Q: What does r2SCAN+D3(BJ) give for ordered SnS1.5Se0.5 (P-1) (biaxial ε∥ = +0.8%, (100) plane)?
A: The calculated smallest direct gap is 1.166 eV.

Q: What does HSE give for calcium titanate-type magnesium aluminium oxide (remark: doubtful: it includes the strain energy of another functional's geometry)?
A: The energy of formation is -3.04 eV per atom.
When MgAl2O4 (Fd-3m) is measured, the formation enthalpy is -2299.1 kJ/mol (298.15 K, oxide melt solution calorimetry).

Task: estimate the r²SCAN result for Al2NP (P3m1) (remark: doubtful: the gap is so narrow that the bands may be inverted).
Answer: hole mass (harmonic mean over directions) 0.422 m_e

Task: estimate the HSE result for Ir2LaB2N (I4/mmm) (uniaxial strain ∥ [001]: +1.6%).
Answer: lowest optical phonon at the zone centre (negative if imaginary) 102.5 cm⁻¹

Task: estimate the HISS result for Rb3WO3F3 (R3).
Answer: mean electron mass 2.29 electron masses

Q: What does GGA-PBEsol give for Ca2PI (R3m)?
A: The lowest optical phonon at the zone centre (negative if imaginary) is 60.65 cm⁻¹, the mean lattice thermal conductivity at 300 K is 2.027 W/(m K), the lattice thermal conductivity across the c axis at 300 K is 2.481 W/(m K), the lattice thermal conductivity along the c axis at 300 K is 1.120 W/(m K) and the mean lattice thermal conductivity at 300 K with a single isotope of each element is 2.035 W/(m K).

Q: What does GGA-PBEsol give for Ga4Al3N7 (R3m) (remark: without LO-TO splitting)?
A: The top optical phonon is 785 cm⁻¹.

Q: What does HLE16 give for zinc-blende SiGe (F-43m)?
A: The calculated smallest direct gap is 1.653 eV.

Q: What does GGA-PBEsol give for Pb5SnPt6 (R32) (biaxial ε∥ = -0.75%, (0001) plane)?
A: The calculated band gap is 0.00 eV.

Q: What does HISS give for GaAu (I41/amd)?
A: The density of states within about 0.2 eV of the Fermi level is 0.353 states/eV per atom and the mean Fermi velocity is 9.776 10⁵ m/s.

Task: estimate the MACE-MPA-0 (machine-learned potential) result for Fe2Cu3 (I4/mmm) (remark: without LO-TO splitting).
Answer: top optical phonon 226 cm⁻¹

Q: What does GGA-PBEsol give for ZnPtRhHf (I-4m2)?
A: The volume is 15.3 Å³ per atom.

Task: estimate the SevenNet-l3i5 (machine-learned potential) result for Nb2Si (I4/mcm).
Answer: lowest optical phonon at the zone centre (negative if imaginary) 101.7 cm⁻¹

Task: estimate the r²SCAN result for Ta2Se3 (P21/m) (biaxially strained by -3% in the (010) plane, cell otherwise fixed).
Answer: density of states within about 0.2 eV of the Fermi level 0.363 states/eV per atom, energy relative to the unstrained cell 23.75 meV/atom and mean in-plane stress, positive in tension -6.941 GPa

Task: estimate the r²SCAN result for iridium monosilicide (P4/nmm) (remark: doubtful).
Answer: mean Fermi velocity 4.904 10⁵ m/s

Task: estimate the r²SCAN result for HgSn2Pb2S5 (Cm) (biaxial ε∥ = +0.75%, (010) plane).
Answer: energy relative to the unstrained cell 0.805 meV/atom and mean in-plane stress, positive in tension 0.661 GPa

Q: What does HISS+SOC give for RbB3S5 (P1) (using the KB3S5 cell parameters)?
A: The calculated smallest direct gap is 4.069 eV.

Q: What does GGA-PBEsol give for NiSr2BaS3O (C2/c) (remark: doubtful: the cell and its end members may not have kept one structure)?
A: The energy of mixing from BaSr2NiO4 and BaSr2NiS4 in the C2/c structure is 115.3 meV/atom.

Task: estimate the HSE result for Cs2SeI4 (I4/mmm) (remark: without LO-TO splitting).
Answer: top optical phonon 138 cm⁻¹

Task: estimate the HSE result for VMo4ZrN6 (R3).
Answer: energy of formation -0.58 eV per atom

Q: What does LDA give for epsilon-indium(II) selenide (P-6m2) (shear strain of +3.38% between the [1-100] and [0001] directions)?
A: The lowest optical phonon at the zone centre (negative if imaginary) is 15.53 cm⁻¹.

Task: estimate the r²SCAN result for rock-salt CdS (Fm-3m) (+4.5% uniaxial strain along [001]) (remark: without LO-TO splitting).
Answer: top optical phonon 163 cm⁻¹
When CdS (F-43m) is measured, the highest zone-centre phonon is 246 cm⁻¹ (film, 4.1 nm, 100 K, in situ resonant Raman).

Task: estimate the GGA-PBEsol result for Al5N3P2 (R-3m).
Answer: lowest optical phonon at the zone centre (negative if imaginary) 116.7 cm⁻¹

Q: What does SCAN+rVV10 give for Cu2CoHfSe4 (I-42m)?
A: The net moment is 0.00 μB per atom.